Within DFT-PBEsol, Si3CSn2 (Imm2) is found to have a density of states within about 0.2 eV of the Fermi level of 0.137 states/eV per atom.

Within DFT (LDA), a Cl-on-S substitution (ClS) (site 2 of 3) in rhombohedral ordered SnS<sub>1.75</sub>Se<sub>0.25</sub> (R3m, rhombohedral) (site fraction 1/14) is found to have a substitution energy of -0.58 eV.

Within PET-OMAD-S (machine-learned potential), neutral Al on the Y site (AlY) in alpha-yttrium trialuminide (Y-rich environment, 24 atoms per supercell) is found to have a formation energy of 3.12 eV.

Within DFT-PBE, a (100)-oriented orthorhombic FeNiB<sub>2</sub> surface (Pmn2<sub>1</sub>, orthorhombic) (film 9.2 angstroms in thickness) (remark: doubtful) is found to have a mean distance to the nearest neighbour of 1.939 Å, a distance between the film's outermost nuclei of 7.728 Å and a shortest distance between two atoms of 1.790 Å.

tetragonal VNbO<sub>4</sub> (I4<sub>1</sub>md, tetragonal) was studied in DFT-PBEsol, where its density of states within about 0.4 eV of the Fermi level equals 0.409 states/eV per atom, its spin polarisation near the Fermi level equals 76.02 % and its largest spin moment on one atom equals 1.291 μB.

Al5P3As2 (I-4m2) was studied in DFT (LDA), where its theoretical widest gap near the Fermi level equals 1.337 eV and its theoretical gap between filled and empty levels equals 1.337 eV.

a (110)-oriented B2 CoTi surface (film 12.7 angstroms in thickness) was studied in DFT-PBE, where its surface energy equals 1.85 J/m2.

lautite (CuAsS) (Pnma, orthorhombic) was studied in DFT-PBEsol, where its lattice constant a equals 11.28 Å, its lattice constant b equals 3.765 Å, its lattice constant c equals 5.377 Å, its density equals 4.959 g/cm³, its mean distance to the nearest neighbour equals 2.269 Å and its shortest distance between two atoms equals 2.261 Å. Experiment gives it a = 11.356, b = 3.754, c = 5.453 Å (diffraction, on the paper's own axes). Experiment gives CuAsS (lautite, Pna21) a density of 4.818 g/cm³ (calculated from X-ray cell).

a (110)-oriented B3 aluminum phosphide surface (film 11.6 angstroms in thickness) was studied in DFT-PBEsol, where its surface energy equals 0.99 J/m2.

Within DFT-r2SCAN, a (010)-oriented orthorhombic AuCuSn<sub>8</sub> surface (C222, orthorhombic) (film 17.4 angstroms in thickness) (remark: doubtful) is found to have a density of states within about 0.2 eV of the Fermi level of 0.453 states/eV per atom.

Within RPBE, a (001)-oriented monoclinic copper(II) fluoride surface (P2<sub>1</sub>/c, monoclinic) (film 4.7 angstroms in thickness) (remark: doubtful: it includes the strain energy of another functional's geometry) is found to have a surface energy of 0.38 J/m2.

1T-iron(II) iodide was studied in rVV10, where its density of states within about 0.4 eV of the Fermi level equals 0.974 states/eV per atom, its spin polarisation near the Fermi level equals -80.50 % and its largest spin moment on one atom equals 3.423 μB. In the lab, FeI2 (P-3m1) shows an ordered moment of 3.7 μB (CdI2 type, for Fe).

Within HSE06@PBE, orthorhombic Cs<sub>2</sub>SiAsP (Ima2, orthorhombic) is found to have a theoretical widest gap near the Fermi level of 1.927 eV and a theoretical gap between filled and empty levels of 1.927 eV.

Within PW91, a neutral As vacancy (next to 3 Ga and 1 In) in InGa2As3 (Cm) (30-atom cell, from the pure elements) (remark: doubtful: it includes the strain energy of another functional's geometry) is found to have a formation energy of 2.30 eV.

Within DFT-r2SCAN, tetragonal diiron arsenide (Fe<sub>2</sub>As) (P4/nmm, tetragonal) is found to have a density of states within about 0.2 eV of the Fermi level of 0.757 states/eV per atom, a spin polarisation near the Fermi level of -32.70 % and a largest spin moment on one atom of 2.744 μB. As measured, it has an ordered moment of 1.28 μB (for Fe, neutron diffraction).

Within DFT-PBE, trigonal Si<sub>2</sub>CGe (P3m1, trigonal) is found to have a lattice constant a of 3.485 Å and a lattice constant c of 11.80 Å.

monoclinic TiNbCu<sub>2</sub> (P2/m, monoclinic) was studied in DFT-PBEsol, where its volume equals 14.1 Å³/atom.

Within DFT-PBE, a (100)-oriented β-gallium oxide surface (film 11.9 angstroms in thickness) is found to have an ionization energy of 6.99 eV.

Within DFT (LDA), a (010)-oriented monoclinic Sc<sub>2</sub>AlIn<sub>3</sub>N<sub>6</sub> surface (C2/m, monoclinic) (film 4.8 angstroms in thickness) is found to have a mean distance to the nearest neighbour of 2.096 Å, a distance between the film's outermost nuclei of 3.175 Å and a shortest distance between two atoms of 2.047 Å.

Within RPBE, D022 tantalum trialuminide (I4/mmm, tetragonal) (remark: doubtful: it includes the strain energy of another functional's geometry) is found to have a formation energy of -0.31 eV/atom. Experiment gives TaAl3 (I4/mmm) a formation enthalpy of -95.3 kJ/mol, or -0.247 eV/atom (298 K, Knudsen effusion mass spectrometry).

Within DFT-r2SCAN, an In-on-Sn substitution (InSn) in orthorhombic HfSnO<sub>4</sub> (Pmn2<sub>1</sub>, orthorhombic) (site fraction 1/4) (remark: doubtful: it includes the strain energy of another functional's geometry) is found to have a substitution energy of 2.53 eV.

Within PET-OMat-S (machine-learned potential), a (11-20)-oriented trigonal Ga<sub>3</sub>P<sub>2</sub>As surface (P3m1, trigonal) (film 3.9 angstroms in thickness) is found to have a surface energy of 0.52 J/m2.

Within MACE-MPA-0+D3(BJ) (machine-learned potential), Li substituting for Mg in orthorhombic MgSiN2 (Pna21) (1 in 8) is found to have a substitution energy of 1.38 eV.

monoclinic MnFeGe<sub>2</sub> (P2<sub>1</sub>, monoclinic) was studied in PET-OMat-S (machine-learned potential) (remark: without LO-TO splitting), where its highest zone-center phonon frequency equals 301 cm-1.